Calculated properties

When lanthanum indium oxide in R-3c is calculated with GGA-PBEsol, the volume per atom is 13.9 Å^3/atom. Experiment gives LaInO3 (Pnma) a volume of 13.97 Å³/atom (295 K, diffraction).

When Cd2HgSe3 in Cc is calculated with r²SCAN, the volume per atom is 29.1 Å^3/atom.

We ran PET-OMAD-S (machine-learned potential) on Ba2SrS3 in Immm and found that its volume per atom is 30.1 Å^3/atom.

We ran BEEF-vdW on Mg2Cd2STe3 in Cm (biaxially strained by -1.2% in the (001) plane) and found that its volume per atom is 32.5 Å^3/atom.

When 4H-stannic sulfide in P63mc is calculated with r2SCAN+rVV10, the volume per atom is 23.0 Å^3/atom.

We ran SevenNet-l3i5 (machine-learned potential) on ZnIn2GeN4 in I-42m and found that its volume per atom is 13.8 Å^3/atom.

When BaMnP in P4/nmm is calculated with r²SCAN (remark: doubtful), the volume per atom is 25.6 Å^3/atom.

We ran r²SCAN on CaPd2As3P in Imm2 and found that its volume per atom is 21.7 Å^3/atom.

When WZnAl2 in I-4m2 (+1% biaxial strain in the (001) plane) is calculated with r²SCAN, the volume per atom is 14.7 Å^3/atom.

When CaZn2P2 in P-3m1 (+3% uniaxial strain along [11-20]) is calculated with optB88-vdW, the volume per atom is 19.8 Å^3/atom. Measurements on unstrained CaZn2P2 (P-3m1) find a volume of 19.31 Å³/atom (diffraction).

We ran GGA-PBEsol on Rb2As2Cl3F5 in P1 and found that its volume per atom is 25.7 Å^3/atom.

We ran HSE06 on Mg2CaBN3 in P63/mmc (biaxially strained by -1.5% in the (0001) plane) and found that its volume per atom is 14.0 Å^3/atom.